| Formula | Symmetry | System | lab value | Method | Volume per atom [Å³/atom] |
|---|---|---|---|---|---|
| ZnTe | P6422 | - | ZnTe (F-43m): volume = 28.08 Å³/atom (diffraction) | HSE06 | 26 |
| Al4CO4 | Cmc21 | uniaxial strain ε = +1% along [001] | unstrained Al4CO4 (Cmc21): volume = 12.46 Å³/atom (diffraction) | MACE-MPA-0 (machine-learned potential) | 13 |
| Cu5Ag4 | I4/m | - | - | SevenNet-l3i5 (machine-learned potential) | 15 |
| UNi4Al | F-43m | +1% isotropic strain within the (001) plane | - | MACE-MPA-0 (machine-learned potential) | 14 |
| Zr4HfWN6 | C2/m | - | - | PBEsol | 13 |
| AlGaN2 | P3m1 | - | - | LDA | 11 |
| Hf4ScGaN2 | P-6m2 | - | - | PET-OMat-S (machine-learned potential) | 17 |
| C4HN5 | P21/c | uniaxial strain ε = +1.5% along [100] | unstrained C4HN5 (P21/c): volume = 12.52 Å³/atom (110 K, diffraction) | PET-OMAD-S+D3(BJ) (machine-learned potential) | 12 |